DFT results

* Ru7Co (space group P4/mmm), -0.8% uniaxial strain along [001]: PBEsol electronic density of states near the Fermi level (within about 0.2 eV) 1.126 states/eV per atom, strain energy 1.097 meV/atom, σ (uniaxial, tension positive) -3.102 GPa
* NiAuAg6In4 (space group Cm), +2% equibiaxial strain in (010): r2SCAN a-axis length 10.38 angstrom, b lattice parameter 9.460 angstrom, lattice parameter c 5.226 angstrom, mass per unit volume 10.13 g cm⁻³, mean NN distance 2.822 angstrom, shortest bond length from In to its first coordination sphere 2.750 angstrom
* IrPtO4 (space group Cmmm): LAK calculated E_gap 0.00 eV
* Ba3HfSn2O9 (space group Pmmm), same cell size and shape as Ba3HfTi2O9: mBJ orientationally averaged effective hole mass (harmonic average) 1.855 m_0
* PdZnAl6 (space group Pmmm), -3% uniaxial strain along [100]: PBEsol mean atomic volume 15.3 Å³ per atom
* CdZnTe2 (space group R3m): HSE06+D3(BJ) calculated E_gap 1.53 eV
* RbMnBi (space group P4/nmm): LDA magnetization M 0.00 μ_B/atom
* Ti4PdPt3Ge4 (space group P-43m): PBEsol lowest optical phonon frequency at Γ (imaginary shown as negative) 104.9 cm^-1, ne − no 0.000
* Hf4ZrC2N3 (space group Imm2), +0.5% equibiaxial strain in (001): MACE-MPA-0 (machine-learned potential) strain energy 1.086 meV/atom, average in-plane stress (σxx + σyy)/2 (tensile > 0) 2.860 GPa
* TiSi2O6 (space group C2), +2% biaxial strain in the (100) plane: PBEsol d_max from O to its first coordination shell 1.805 angstrom
* CsSnI2Br perovskite (space group P4/mmm), -1% uniaxial strain along [100]: PBEsol σ (uniaxial, tension positive) -0.452 GPa
* scheelite-type NaO4I (space group I4_1/a), under 12 GPa pressure: GW (G0W0 from PBE) calculated Eg (direct) 3.814 eV
* Hg2Cd2SeSTe2 (space group Pmm2): Stillinger-Weber (force field) mean atomic volume 29.9 Å³ per atom
* SiGe3 (space group P3m1), -0.75% biaxial strain in the (0001) plane: r2SCAN strain energy 1.572 meV/atom, average in-plane stress (σxx + σyy)/2 (tensile > 0) -1.546 GPa
* CuP2VSe6 (space group C2): rev-vdW-DF2 magnetization M 0.20 μ_B/atom
* LaCrGe3 (space group P63/mmc), -3% biaxial strain in the (0001) plane: LDA electronic density of states near the Fermi level (within about 0.2 eV) 0.393 states/eV per atom, electron spin polarization in an energy window around EF -60.73 %, largest on-site spin moment 1.185 Bohr magnetons; vs measured: unstrained LaCrGe3 (hexagonal perovskite, P63/mmc): ordered moment 1.4 μB (for Cr, 5 K, neutron powder diffraction)
* Hf2ZrSe3Te3 (space group P3m1), +0.5% equibiaxial strain in (0001): PBE+D3(BJ) strain perpendicular to the (0001) plane -0.200 %
* K3Mn2O2F7 (space group C2/c): PBE+U formation energy from the elements -2.54 eV atom⁻¹
* InGa3Al2P6 (space group Pm), +1.5% strain applied along the [010] axis: GW (G0W0 from PBE) calculated E_gap 2.16 eV
* Pd2SnGe (space group Pmn2_1), -3% strain applied along the [100] axis: revPBE electronic density of states near the Fermi level (within about 0.2 eV) 0.250 states/eV per atom
* TiAl3-type TaGa3: LDA (remark: doubtful) mean Fermi speed 3.730 10⁵ m/s
* molybdenum disulfide, atomically thin sheet, biaxially strained in plane by +2.4%: HSE06@PBE calculated Eg (direct) 2.006 eV
* Ba2Ru2N3F3 (space group Fmm2), +1.6% uniaxial strain along [100], other dimensions held: PBE mean NN distance 2.229 angstrom, shortest bond length from Ru to its first coordination sphere 1.743 angstrom, d_max from Ru to its first coordination shell 1.859 angstrom
* AgCu5Sn2 (space group Pm), -0.75% strain applied along the [100] axis: LDA mean atomic volume 14.1 Å³ per atom